Simulation summary

Q: What does HSE06 give for Zn$_{3}$InAl$_{5}$Se$_{12}$ (space group C2)?
A: The computed band gap is 2.5 eV.

In the lab, BN (R3m) shows an optical gap of 5.95 eV (3-layer polytype, 8 K, micro-photoluminescence).
Q: What does HSE06 give for r-BN (space group R3m)?
A: The computed band gap is 5.5 eV.

Task: estimate the HSE06 result for chalcopyrite CuBSe$_{2}$.
Answer: computed band gap 2.4 eV

Task: estimate the HSE06 result for ZnGa$_{2}$P$_{2}$S (space group Pmn2$_{1}$).
Answer: computed band gap 2.6 eV